Simulation summary

Mg3WN4 in Pmn21 by AFQMC on the volume (with the RPA's size correction) → bulk modulus by AFQMC 116.9 GPa, volume by AFQMC 12.91 Å³ per atom, correction by AFQMC to the volume 0.5 %
zinc-blende AlAs in F-43m by AFQMC on the volume (with the RPA's size correction) → bulk modulus by AFQMC 80.1 GPa, volume by AFQMC 22.92 Å³ per atom, correction by AFQMC to the volume 0.1 %; vs observed: bulk modulus 74 GPa (zincblende), volume 22.67 Å³/atom (diffraction)
hexagonal perovskite MgCsCl<sub>3</sub> by AFQMC on the volume (with the RPA's size correction) → bulk modulus by AFQMC 18.9 GPa, volume by AFQMC 27.28 Å³ per atom, correction by AFQMC to the volume -4.4 %
WTiY<sub>2</sub>O<sub>8</sub> in I-4, no. 82 by AFQMC on the volume (with the RPA's size correction) → bulk modulus by AFQMC 144.9 GPa, volume by AFQMC 12.03 Å³ per atom, correction by AFQMC to the volume -0.8 %
Al2Ge2O7 in C2/c by AFQMC on the volume (with the RPA's size correction) → bulk modulus by AFQMC 116 GPa, volume by AFQMC 11.48 Å³ per atom, correction by AFQMC to the volume 0.2 %; vs observed: volume 11.39 Å³/atom (diffraction)
LiGeBO<sub>4</sub> in I-4, no. 82 by AFQMC on the volume (with the RPA's size correction) → bulk modulus by AFQMC 92.1 GPa, volume by AFQMC 10.00 Å³ per atom, correction by AFQMC to the volume 0.2 %; vs observed: volume 9.99 Å³/atom (diffraction)
SrAgP in P63/mmc by AFQMC on the volume (with the RPA's size correction) → bulk modulus by AFQMC 60.3 GPa, volume by AFQMC 23.01 Å³ per atom, correction by AFQMC to the volume 0.3 %; vs observed: volume 23.09 Å³/atom (diffraction)
ordered Al<sub>2</sub>CSe<sub>0.5</sub>S<sub>0.5</sub> in I-4, no. 82 by AFQMC on the volume (with the RPA's size correction) → bulk modulus by AFQMC 114 GPa, volume by AFQMC 15.85 Å³ per atom, correction by AFQMC to the volume 0.1 %
wurtzite ZnSe in P6<sub>3</sub>mc, no. 186 by AFQMC on the volume (with the RPA's size correction) → bulk modulus by AFQMC 65.2 GPa, volume by AFQMC 22.79 Å³ per atom, correction by AFQMC to the volume 0.1 %; vs observed: volume 22.39 Å³/atom (diffraction); ZnSe (F-43m): bulk modulus 62.4 GPa
perovskite ZnKF<sub>3</sub> in Pm-3m, no. 221 by AFQMC on the volume (with the RPA's size correction) → bulk modulus by AFQMC 75.7 GPa, volume by AFQMC 13.31 Å³ per atom, correction by AFQMC to the volume 0.5 %; vs observed: bulk modulus 79.97 GPa (cubic perovskite, 295 K, adiabatic, from single-crystal elastic constants, ultrasonic pulse), volume 13.29 Å³/atom (diffraction)
ordered Mg<sub>0.5</sub>Cd<sub>0.5</sub>SiP<sub>2</sub> in I-4, no. 82 by AFQMC on the volume (with the RPA's size correction) → bulk modulus by AFQMC 85.4 GPa, volume by AFQMC 20.83 Å³ per atom, correction by AFQMC to the volume -1.0 %
rhombohedral AlF<sub>3</sub> by AFQMC on the volume (with the RPA's size correction and r²SCAN's curve) → bulk modulus by AFQMC 37.2 GPa, volume by AFQMC 11.13 Å³ per atom; vs observed: bulk modulus 53.06 GPa (powder, 295 K, diamond-anvil X-ray diffraction), volume 10.92 Å³/atom (diffraction)
AlZnON in Pmc2<sub>1</sub>, no. 26 by AFQMC on the volume (with the RPA's size correction) → bulk modulus by AFQMC 173.6 GPa, volume by AFQMC 11.12 Å³ per atom, correction by AFQMC to the volume 0.9 %
BaZnCO<sub>3</sub>F<sub>2</sub> in P6<sub>3</sub>/m, no. 176 by AFQMC on the volume (with the RPA's size correction) → bulk modulus by AFQMC 65.5 GPa, volume by AFQMC 12.44 Å³ per atom, correction by AFQMC to the volume -0.6 %; vs observed: volume 12.56 Å³/atom (diffraction)
cubic SnSrO<sub>3</sub> in Pm-3m, no. 221 by AFQMC on the volume (with the RPA's size correction) → bulk modulus by AFQMC 168.9 GPa, volume by AFQMC 13.24 Å³ per atom, correction by AFQMC to the volume -1.0 %; vs observed: SnSrO3 (Pnma): volume 13.13 Å³/atom (diffraction)
BeNa<sub>2</sub>Se<sub>2</sub> in Ibam, no. 72 by AFQMC on the volume (with the RPA's size correction) → bulk modulus by AFQMC 34.2 GPa, volume by AFQMC 20.96 Å³ per atom, correction by AFQMC to the volume -0.5 %
Bi<sub>2</sub>Mg<sub>2</sub>Ba in P-3m1, no. 164 by AFQMC on the volume (with the RPA's size correction) → bulk modulus by AFQMC 35.5 GPa, volume by AFQMC 33.44 Å³ per atom, correction by AFQMC to the volume -2.5 %; vs observed: volume 33.63 Å³/atom (diffraction)
powellite (MoCaO<sub>4</sub>) by AFQMC on the volume (with the RPA's size correction) → bulk modulus by AFQMC 79.1 GPa, volume by AFQMC 12.94 Å³ per atom, correction by AFQMC to the volume -0.1 %; vs observed: bulk modulus 82 GPa (high-pressure X-ray diffraction), volume 12.99 Å³/atom (298 K, diffraction)
chalcopyrite AlCuS<sub>2</sub> by AFQMC on the volume (with the RPA's size correction and r²SCAN's curve) → bulk modulus by AFQMC 83.8 GPa, volume by AFQMC 18.49 Å³ per atom; vs observed: bulk modulus 99 GPa (300 K, X-ray diffraction under pressure), volume 18.57 Å³/atom (diffraction)
spinel ZnGa2O4 in Fd-3m by AFQMC on the volume (with the RPA's size correction) → bulk modulus by AFQMC 196 GPa, volume by AFQMC 10.44 Å³ per atom, correction by AFQMC to the volume 1.2 %; vs observed: bulk modulus 233 GPa (spinel)
AlAg<sub>2</sub>BO<sub>4</sub> in I-4, no. 82 by AFQMC on the volume (with the RPA's size correction and r²SCAN's curve) → bulk modulus by AFQMC 154.7 GPa, volume by AFQMC 10.87 Å³ per atom
Al2Se3 in Cc by AFQMC on the volume (with the RPA's size correction and r²SCAN's curve) → bulk modulus by AFQMC 35 GPa, volume by AFQMC 24.72 Å³ per atom; vs observed: volume 24.63 Å³/atom (diffraction)
spinel Mg<sub>2</sub>GeO<sub>4</sub> by AFQMC on the volume (with the RPA's size correction) → bulk modulus by AFQMC 180.4 GPa, volume by AFQMC 10.04 Å³ per atom, correction by AFQMC to the volume 0.2 %; vs observed: bulk modulus 179 GPa (spinel, single crystal, 298 K, adiabatic), volume 10.01 Å³/atom (diffraction)
AlCuGeS<sub>4</sub> in I-4, no. 82 by AFQMC on the volume (with the RPA's size correction) → bulk modulus by AFQMC 53 GPa, volume by AFQMC 20.18 Å³ per atom, correction by AFQMC to the volume -1.1 %
AuSr<sub>2</sub>Sb in Fm-3m, no. 225 by AFQMC on the volume (with the RPA's size correction) → bulk modulus by AFQMC 40.3 GPa, volume by AFQMC 29.93 Å³ per atom, correction by AFQMC to the volume -2.4 %
AuAg<sub>3</sub>S<sub>2</sub> in R-3m, no. 166 by AFQMC on the volume (with the RPA's size correction) → bulk modulus by AFQMC 44.9 GPa, volume by AFQMC 25.31 Å³ per atom, correction by AFQMC to the volume 1.7 %; vs observed: AuAg3S2 (P4132): volume 19.13 Å³/atom (diffraction)
chalcopyrite CuBSe<sub>2</sub> by AFQMC on the volume (with the RPA's size correction and r²SCAN's curve) → bulk modulus by AFQMC 101.9 GPa, volume by AFQMC 16.76 Å³ per atom
ThLi<sub>2</sub>N<sub>2</sub> in P-3m1, no. 164 by AFQMC on the volume (with the RPA's size correction) → bulk modulus by AFQMC 114.7 GPa, volume by AFQMC 13.09 Å³ per atom, correction by AFQMC to the volume 0.7 %; vs observed: ThLi2N2 (P-3): volume 13.11 Å³/atom (diffraction)
CaY2Se4 in P2/m by AFQMC on the volume (with the RPA's size correction and r²SCAN's curve) → bulk modulus by AFQMC 44.3 GPa, volume by AFQMC 27.91 Å³ per atom
RuSi<sub>4</sub>P<sub>4</sub> in P1, no. 1 by AFQMC on the volume (with the RPA's size correction) → bulk modulus by AFQMC 131.9 GPa, volume by AFQMC 16.66 Å³ per atom, correction by AFQMC to the volume -1.0 %
Mg<sub>2</sub>BaO<sub>3</sub> in Immm, no. 71 by AFQMC on the volume (with the RPA's size correction) → bulk modulus by AFQMC 111.5 GPa, volume by AFQMC 13.26 Å³ per atom, correction by AFQMC to the volume 0.3 %
MgBeSe2 in I-42d by AFQMC on the volume (with the RPA's size correction) → bulk modulus by AFQMC 65.6 GPa, volume by AFQMC 21.05 Å³ per atom, correction by AFQMC to the volume -1.4 %